DFT results

BEEF-vdW run on cubic Pt₇Zn (#225) (remark: without LO-TO splitting) finished: top zone-centre optical mode = 190 cm⁻¹
rev-vdW-DF2 run on 1T-niobium ditelluride (#164), -0.5% uniaxial strain along [1-100] (remark: without LO-TO splitting) finished: top zone-centre optical mode = 252 cm⁻¹ [expt.: unstrained NbTe2 (monoclinic distorted 1T, C2/m): highest zone-centre phonon 254.1 cm⁻¹ (Raman spectroscopy)]
HSE06 run on trigonal Ru₂NiAl₃ (#164) (remark: without LO-TO splitting) finished: top zone-centre optical mode = 361 cm⁻¹
rev-vdW-DF2 run on monoclinic PdSnSeS₂ (#12) (remark: without LO-TO splitting) finished: top zone-centre optical mode = 344 cm⁻¹
HSE06 run on RbRhTe2 (R-3m), on the lattice of KRhTe2 (remark: without LO-TO splitting) finished: top zone-centre optical mode = 213 cm⁻¹
PET-OMat-S (machine-learned potential) run on tetragonal ScAg₂Si₂ (#139) (remark: without LO-TO splitting) finished: top zone-centre optical mode = 513 cm⁻¹
Stillinger-Weber (force field) run on rhombohedral Hg₂Zn₃S₂Te₃ (#160), -0.5% biaxial strain in the (10-10) plane (remark: without LO-TO splitting) finished: top zone-centre optical mode = 404 cm⁻¹
r²SCAN run on hexagonal LaPdSn (#194) (remark: without LO-TO splitting) finished: top zone-centre optical mode = 170 cm⁻¹
MACE-MPA-0+D3(BJ) (machine-learned potential) run on solid hydrogen peroxide (HO) (remark: without LO-TO splitting) finished: top zone-centre optical mode = 3139 cm⁻¹
PBEsol+D3(BJ) run on montroydite (HgO) (Pnma), +2% biaxial strain in the (001) plane (remark: doubtful: it relaxed to a cell whose proportions differ from the given one's by over 8%; without LO-TO splitting) finished: top zone-centre optical mode = 474 cm⁻¹
PET-MAD-S 1.6 (machine-learned potential) run on cubic Cs₂SrCaBr₆ (#225) (remark: without LO-TO splitting) finished: top zone-centre optical mode = 209 cm⁻¹
N12 run on KInO2 (P63/mmc), +2% biaxial strain in the (11-20) plane (remark: without LO-TO splitting) finished: top zone-centre optical mode = 493 cm⁻¹
MACE-MPA-0+D3(BJ) (machine-learned potential) run on trigonal HfPt₃S₆Se₂ (#156) (remark: without LO-TO splitting) finished: top zone-centre optical mode = 326 cm⁻¹
r²SCAN run on tetragonal LaMo₂Si₂C (#123), +0.8% uniaxial strain along [110] (remark: without LO-TO splitting) finished: top zone-centre optical mode = 504 cm⁻¹
rVV10 run on monoclinic ZrTi₂SnS₈ (#10), +1.5% biaxial strain in the (001) plane, other dimensions held (remark: without LO-TO splitting) finished: top zone-centre optical mode = 339 cm⁻¹
GGA-PBEsol run on Mg3Hg2Te5 (R3m) (remark: without LO-TO splitting) finished: top zone-centre optical mode = 267 cm⁻¹
PET-MAD-S 1.6 (machine-learned potential) run on rhombohedral cesium hexafluoroaurate (CsAuF₆) (#166) (remark: without LO-TO splitting) finished: top zone-centre optical mode = 615 cm⁻¹ [expt.: CsAuF6 (R-3): highest zone-centre phonon 640 cm⁻¹ (powder, infrared absorption)]
SOGGA run on tetragonal GaAl₂BN₄ (#82) (remark: without LO-TO splitting) finished: top zone-centre optical mode = 792 cm⁻¹
HSE06 run on monoclinic ScAg₃As₂O₈ (#12), at 4 GPa (remark: without LO-TO splitting) finished: top zone-centre optical mode = 892 cm⁻¹
r²SCAN run on rock-salt PbSe (Fm-3m) (remark: without LO-TO splitting) finished: top zone-centre optical mode = 30 cm⁻¹ [expt.: zone-centre TO phonon 44 cm⁻¹ (NaCl type, 77 K)]
PET-MAD-S 1.6 (machine-learned potential) run on rutile stannic oxide, +0.75% biaxial strain in the (100) plane (remark: without LO-TO splitting) finished: top zone-centre optical mode = 753 cm⁻¹ [expt.: unstrained SnO2 (rutile (cassiterite), P42/mnm): highest zone-centre phonon 773 cm⁻¹ (Raman)]
GGA-PBEsol run on orthorhombic ZnInAlO₄ (#74) (remark: without LO-TO splitting) finished: top zone-centre optical mode = 646 cm⁻¹
GGA-PBEsol run on alpha-quartz SiO2 (P3221), at 3 GPa (remark: without LO-TO splitting) finished: top zone-centre optical mode = 1128 cm⁻¹ [expt.: SiO2 (P3221) at ambient pressure: highest zone-centre phonon 1157 cm⁻¹ (1.5 K, infrared reflectivity fit)]
r²SCAN+D3(BJ) run on monoclinic ScBrI₂ (#12), at 6 GPa (remark: without LO-TO splitting) finished: top zone-centre optical mode = 295 cm⁻¹